Computed values

compound  symmetry  system  expt.  method  remark  result
zinc-blende Si₀.₅Ge₀.₅(110) surface  -  H-passivated thin film, t = 5.9 Å  -  optB88-vdW  -  electron affinity (EA) 3.16 eV
WSe₂  -  2D slab  -  optB88-vdW  -  ionization energy 5.20 eV
C40 NbSi2  P6222  (0001) surface, 4.4 Å film  -  DFT (PBE)  -  near-Fermi-level density of states (DOS, window half-width ≈ 0.2 eV) 0.761 states/eV per atom
r-BN  -  2D slab, 3 layers thick  -  r2SCAN meta-GGA  -  harmonic average of the effective mass of holes over crystal directions 1.165 m₀
ScInGaN₃  P3m1, No. 156  Zn replacing Ga (ZnGa), 1 of 4 replaced  -  DFT (PBE)  -  a 3.428 Å; lattice constant c 8.389 Å; average nearest-neighbor distance at the 4-coordinate dopant site 2.106 Å; ΔV_atom/V_atom 0.405 %
orthorhombic BaSi₂  -  As replacing Si (AsSi) (site 3 of 3), 1 of 16 replaced  -  DFT (PBE)  -  a 9.104 Å; cell parameter along the b axis 6.725 Å; lattice constant c 11.58 Å; average nearest-neighbor distance at the 3-coordinate dopant site 2.475 Å; ΔV_atom/V_atom -0.243 %
fcc Zr(111) surface  -  film 7.7 angstroms in thickness  Zr (α (hcp), P63/mmc): mean surface energy = 1.9 J/m²  MEAM (force field)  -  surface energy 2.06 J m⁻²
Zn2SSe  P63mc  (10-10) surface, 3.4 Å film  -  DFT (PBE)  -  surface energy 0.25 J m⁻²
Zr₂CO(110) surface  P4/mmm, No. 123  film 9.2 angstroms in thickness  -  DFT (PBEsol)  -  near-Fermi-level density of states (DOS, window half-width ≈ 0.2 eV) 0.402 states/eV per atom
C  -  B substituting for C in a sheet, 1 in 32  -  RPBE  -  calculated HOMO-LUMO gap 0.000 eV
HfSnS4  -  Cl substituting for S (next to 2 Hf and 1 Sn) in a sheet, 4.17% Cl  -  DFT (PBEsol)  -  vacuum work function 5.87 eV
GeSi₂N₄  I4̄2d, No. 122  neutral Si on the Ge site (SiGe), 28-atom supercell, referenced to the pure elements  -  SevenNet-0 (machine-learned potential)  -  ΔEf -2.23 eV
BaSi  Cmcm, No. 63  -  formation enthalpy = -100.2 kJ/mol (powder, Knudsen effusion vapour pressures)  MACE-MPA-0 (machine-learned potential)  -  formation energy per atom -0.43 eV per atom
ordered InP₀.₅Sb₀.₅(112̄0) surface  P3m1, No. 156  film 6.7 angstroms in thickness  -  HSE06+D3(BJ)  -  ionization energy 5.41 eV
Si₂GeC  P4̄m2, No. 115  -  -  DFT (PBEsol)  -  bulk modulus B 123 GPa
TaAl(010) surface  Cmmm, No. 65  film 19.0 angstroms in thickness  -  r2SCAN meta-GGA  doubtful: it includes the strain energy of another functional's geometry  surface energy 2.16 J m⁻²
zinc-blende GaN  F-43m  -  band gap = 3.3 eV (zincblende, 0 K, direct)  PBE0@PBE  -  calculated band gap Eg 3.39 eV
Li₂Ga  -  slab cut parallel to the (010) plane, t ≈ 9 Å, outermost Li atoms replaced with Pd  -  DFT (PBE)  -  vacuum work function 4.26 eV
HfO₂  -  slab cut parallel to the (001) plane, slab thickness of about 13 Å  -  DFT (PBE)  -  ionization energy 5.89 eV
LaNi₂Si(112̄0) surface  R3̄m, No. 166  film 8.0 angstroms in thickness  -  DFT (PBEsol)  -  vacuum work function 3.79 eV
ScGaN2  P3m1  (11-20) surface, 10.2 Å film  -  HSE06 hybrid DFT  -  electron affinity (EA) 2.10 eV
ScAlN2  P4/mmm  neutral Sc vacancy, 32-atom cell  -  DFT-LDA  doubtful  net μ_spin per cell 0.490 μ_B; maximum local spin moment 0.119 μ_B
Al₂CS(112̄0) surface  R3m, No. 160  film 3.4 angstroms in thickness  -  DFT-LDA  -  ionization energy 5.02 eV
tetragonal SrHfO₃(100) surface  -  film 11.4 angstroms in thickness  bulk SrHfO3 (cubic perovskite, Pm-3m): band gap = 6.1 eV  vdW-DF-C09  -  calculated band gap Eg 4.01 eV
ordered Hf₀.₅Ti₀.₅O₂(100) surface  I4̄m2, No. 119  film 7.8 angstroms in thickness  -  DFT (PBEsol)  -  ionization energy 6.89 eV
MnCo₃(110) surface  Pmmm, No. 47  film 4.0 angstroms in thickness  -  vdW-DF  doubtful: it includes the strain energy of another functional's geometry  surface energy 1.92 J m⁻²
cotunnite-type CaH₂(010) surface  Pnma, No. 62  film 8.9 angstroms in thickness  -  r2SCAN meta-GGA  -  extent of the slab's atomic coordinates along the surface normal 7.893 Å; minimum interatomic distance 2.138 Å
TaP₂  I4/mmm, No. 139  -  -  DFT (PBEsol)  -  near-Fermi-level density of states (DOS, window half-width ≈ 0.4 eV) 0.384 states/eV per atom
MoSeTe  P63mc  Cl substituting for Se, under +1% of biaxial strain in the (0001) plane, 1 in 8  -  PBE+D3(BJ)  -  ΔE_sub 0.66 eV
rock-salt AlAs(001) surface  Fm3̄m, No. 225  film 13.1 angstroms in thickness  bulk AlAs (zincblende, F-43m): band gap = 2.15 eV (300 K, indirect)  PBEsol+SOC  -  calculated band gap Eg 0.00 eV
InAl₂(101̄0) surface  P3̄m1, No. 164  film 10.6 angstroms in thickness  -  PBE+D3(BJ)  doubtful: it includes the strain energy of another functional's geometry  surface energy 0.66 J m⁻²
Bi₂Sb₄Te₉  -  2D slab  -  r2SCAN meta-GGA  -  ionization energy 5.27 eV